According to r²SCAN+rVV10, harmonic, beta-LiPb has a lowest Γ-point optical phonon frequency (r2SCAN, negative if imaginary) of 253 cm⁻¹, a highest Γ-point phonon frequency without LO-TO splitting (r2SCAN) of 253 cm⁻¹, a lowest r2SCAN phonon frequency at zone-boundary points q = G/2 (negative if imaginary) of -31 cm⁻¹, a r²SCAN minimum phonon frequency (negative if imaginary, otherwise set to 0) of -31 cm⁻¹ and a highest frequency in the r²SCAN phonon dispersion of 271 cm⁻¹.
At the r²SCAN, harmonic level, trinickel boride (Ni$_3$B) (Pnma) shows a lowest Γ-point optical phonon frequency (r2SCAN, negative if imaginary) of 115 cm⁻¹, a highest Γ-point phonon frequency without LO-TO splitting (r2SCAN) of 654 cm⁻¹, a lowest r2SCAN phonon frequency at zone-boundary points q = G/2 (negative if imaginary) of 76 cm⁻¹, a r²SCAN minimum phonon frequency (negative if imaginary, otherwise set to 0) of 0 cm⁻¹, a highest frequency in the r²SCAN phonon dispersion of 654 cm⁻¹ and a mean phonon wavenumber at the r²SCAN level of 288 cm⁻¹.
According to r²SCAN, harmonic, Zr$_3$Ni$_3$Sb$_4$ (I-43d) (element: Sb) has a lowest Γ-point optical phonon frequency (r2SCAN, negative if imaginary) of 94 cm⁻¹, a highest Γ-point phonon frequency without LO-TO splitting (r2SCAN) of 273 cm⁻¹, a lowest r2SCAN phonon frequency at zone-boundary points q = G/2 (negative if imaginary) of 63 cm⁻¹, a r²SCAN minimum phonon frequency (negative if imaginary, otherwise set to 0) of 0 cm⁻¹, a highest frequency in the r²SCAN phonon dispersion of 273 cm⁻¹ and a mean phonon wavenumber at the r²SCAN level of 158 cm⁻¹.
According to r²SCAN+rVV10, harmonic, CaSnS2 (P4/mmm) has a lowest Γ-point optical phonon frequency (r2SCAN, negative if imaginary) of -51 cm⁻¹, a highest Γ-point phonon frequency without LO-TO splitting (r2SCAN) of 234 cm⁻¹, a lowest r2SCAN phonon frequency at zone-boundary points q = G/2 (negative if imaginary) of -69 cm⁻¹, a r²SCAN minimum phonon frequency (negative if imaginary, otherwise set to 0) of -69 cm⁻¹ and a highest frequency in the r²SCAN phonon dispersion of 287 cm⁻¹.
According to r²SCAN, harmonic, WNiB$_2$ (Pnma) (element: Ni) has a lowest Γ-point optical phonon frequency (r2SCAN, negative if imaginary) of 107 cm⁻¹, a highest Γ-point phonon frequency without LO-TO splitting (r2SCAN) of 811 cm⁻¹, a lowest r2SCAN phonon frequency at zone-boundary points q = G/2 (negative if imaginary) of 63 cm⁻¹, a r²SCAN minimum phonon frequency (negative if imaginary, otherwise set to 0) of 0 cm⁻¹, a highest frequency in the r²SCAN phonon dispersion of 829 cm⁻¹ and a mean phonon wavenumber at the r²SCAN level of 398 cm⁻¹.
At the harmonic phonons (r²SCAN, with PBEsol+U's Born charges) level, wolframite-type nickel(II) molybdate shows a lowest Γ-point optical phonon frequency (r2SCAN, negative if imaginary) of 111 cm⁻¹, a highest Γ-point phonon frequency without LO-TO splitting (r2SCAN) of 836 cm⁻¹, a lowest r2SCAN phonon frequency at zone-boundary points q = G/2 (negative if imaginary) of 7 cm⁻¹, a r²SCAN minimum phonon frequency (negative if imaginary, otherwise set to 0) of 0 cm⁻¹, a highest frequency in the r²SCAN phonon dispersion of 866 cm⁻¹ and a mean phonon wavenumber at the r²SCAN level of 390 cm⁻¹. Measurements on it find a highest zone-centre phonon of 852 cm⁻¹ (polycrystal, 295 K, Raman spectroscopy).
According to r²SCAN, harmonic, delafossite-type copper tantalum nitride has a lowest Γ-point optical phonon frequency (r2SCAN, negative if imaginary) of 68 cm⁻¹, a highest Γ-point phonon frequency without LO-TO splitting (r2SCAN) of 795 cm⁻¹, a lowest r2SCAN phonon frequency at zone-boundary points q = G/2 (negative if imaginary) of -77 cm⁻¹, a r²SCAN minimum phonon frequency (negative if imaginary, otherwise set to 0) of -77 cm⁻¹ and a highest frequency in the r²SCAN phonon dispersion of 802 cm⁻¹.
At the r²SCAN, harmonic level, LiPtH (P4/mmm) (element: H) shows a lowest Γ-point optical phonon frequency (r2SCAN, negative if imaginary) of 333 cm⁻¹, a highest Γ-point phonon frequency without LO-TO splitting (r2SCAN) of 1400 cm⁻¹, a lowest r2SCAN phonon frequency at zone-boundary points q = G/2 (negative if imaginary) of 75 cm⁻¹, a r²SCAN minimum phonon frequency (negative if imaginary, otherwise set to 0) of 0 cm⁻¹, a highest frequency in the r²SCAN phonon dispersion of 1570 cm⁻¹ and a mean phonon wavenumber at the r²SCAN level of 491 cm⁻¹.